Simulation summary

formula & space group & system & theory & remark & result & expt. \\
\hline
Cr2FeAl & No. 47 & ε_biax = +1.2% in the (001) plane & GGA-PBEsol & doubtful; without LO-TO splitting & maximum zone-center phonon frequency (no LO-TO splitting) 438 1/cm & - \\
Pt3Se6S2 & No. 1 & - & HSE & - & near-Fermi-level density of states (DOS, window half-width ≈ 0.4 eV) 0.263 states/eV per atom & - \\
BAl3P3Sb & No. 38 & - & SOGGA & doubtful & average ε∞ 10.42; long-wavelength refractive index n∞ averaged over polarisation directions 3.228 & - \\
Hf3Fe2Ni & No. 123 & - & r²SCAN & - & unit-cell edge length a 3.113 Å; cell length c 9.547 Å; density ρ 12.67 g/cc; mean nearest-neighbour distance 2.710 Å; average distance d_avg from Hf to the 8 nearest atoms 2.716 Å & - \\
In5As4Sb & No. 160 & external pressure of 0.5 GPa & r²SCAN & - & atomic volume 29.6 Å^3/atom & - \\
Al2CTe & No. 115 & - & MACE-MPA-0 (machine-learned potential) & doubtful: it relaxed to a cell whose proportions differ from the given one's by over 8% & elastic stiffness c44 26.55 GPa; Poisson's ratio νH in the Hill approximation 0.383; longitudinal acoustic velocity (polycrystalline average) 5.191 km/s; transverse sound velocity vt of the polycrystalline aggregate 2.258 km/s; elastic-constant Debye temperature TD 285.8 K & - \\
LiBeBi & No. 186 & - & r²SCAN+D3(BJ) & - & atomic volume 18.0 Å^3/atom & - \\
Sc3GeO & No. 221 & - & vdW-DF3-opt2 & - & near-Fermi-level density of states (DOS, window half-width ≈ 0.2 eV) 0.915 states/eV per atom; G_VRH 39.76 GPa; Hill Young's modulus EH 106.9 GPa; elastic stiffness c11 173.6 GPa; elastic stiffness c12 84.28 GPa; elastic stiffness c44 36.78 GPa & - \\
zinc orthogermanate & No. 121 & constrained to the Zn2SiO4 lattice & GGA-PBEsol & - & lowest zone-center optical phonon frequency (negative if imaginary) 134.4 1/cm & - \\
Rb2ZnGeS4 & No. 121 & - & LDA & - & atomic volume 23.2 Å^3/atom & - \\
Li2Ba2ZrSe3S2 & C2/m & - & rSCAN & doubtful: it includes the strain energy of another functional's geometry & ΔHf -1.91 eV per atom & - \\
Lu6CoRhNi4 & I4/mmm & - & vdW-DF-cx & - & magnetic moment 0.04 μB per atom & - \\
B4 magnesium selenide & - & ε_biax = -3% in the (10-10) plane & PET-OMat-S (machine-learned potential) & - & strain energy Es 9.598 meV atom⁻¹; avg. in-plane stress (+ = tension) -1.928 GPa & - \\
CdCu6In & No. 187 & - & PET-OMAD-S (machine-learned potential) & - & elastic stiffness c44 40.55 GPa; Poisson's ratio νH in the Hill approximation 0.357; longitudinal acoustic velocity (polycrystalline average) 4.369 km/s; transverse sound velocity vt of the polycrystalline aggregate 2.062 km/s; elastic-constant Debye temperature TD 290.1 K & - \\
Zr3NbAl2C2 & P3m1 & - & GGA-PBEsol & - & electron-phonon resistivity at 300 K 35.6 μΩ-cm & - \\
BaClBr & P4/nmm & - & GGA-PBEsol & - & theoretical band gap 4.66 eV & - \\
Ta2AgPd3 & No. 6 & - & GGA-PBEsol & - & transverse sound velocity vt of the polycrystalline aggregate 2.335 km/s; elastic-constant Debye temperature TD 312.1 K & - \\
Mg2CdHgSe4 & No. 82 & - & SevenNet-0 (machine-learned potential) & without LO-TO splitting & maximum zone-center phonon frequency (no LO-TO splitting) 260 1/cm & - \\
calcium zirconium trioxide & No. 63 & - & MACE-MPA-0 (machine-learned potential) & - & atomic volume 13.1 Å^3/atom & CaZrO3 (Pm-3m): volume 12.99 Å³/atom (diffraction) \\
CaBaSe2 & No. 166 & - & HSE & - & theoretical band gap 2.77 eV & - \\
BaCo2F6 & No. 162 & ε = +2.4% along [11-20], all other strain components zero & r²SCAN0 & - & theoretical band gap 6.39 eV & - \\
Ca2HfSe4 & No. 139 & - & HSE & - & density ρ 4.895 g/cc; mean nearest-neighbour distance 2.638 Å; unit-cell edge length a 5.107 Å; cell length c 14.95 Å; average distance from the Ca site to its 9 nearest neighbors 3.394 Å & - \\
Mo3Si4 & I4/mmm & - & optPBE-vdW & - & atomic volume 14.1 Å^3/atom & - \\
Ba2HfZrSi2O10 & P-1 & - & MACE-MPA-0 (machine-learned potential) & doubtful: the cell and its end members may not have kept one structure & enthalpy of mixing ΔH_mix from the C2/c end members BaHfSiO5 and BaZrSiO5 0.391 meV atom⁻¹ & - \\